First-principles data

Compound, Space group, System, Method, Result, experimental value
PrBi₂O₄Br, "P4/mmm, #123", -, r2SCAN+rVV10, average volume per atom 18.0 A^3/atom, volume = 17.89 Å³/atom (diffraction)
Sn2O3, R-3, -, optB86b-vdW, magnetization M 0.00 μB per atom, -
MgZr3Zn4, I4/mmm, (116) surface, DFT-r2SCAN, workfunction 4.04 eV, -
Ti-Nb-Pd compound Ti₂NbPd, "P4/mmm, #123", -, r2SCAN+rVV10, rigidity modulus 55 GPa; E 148 GPa, -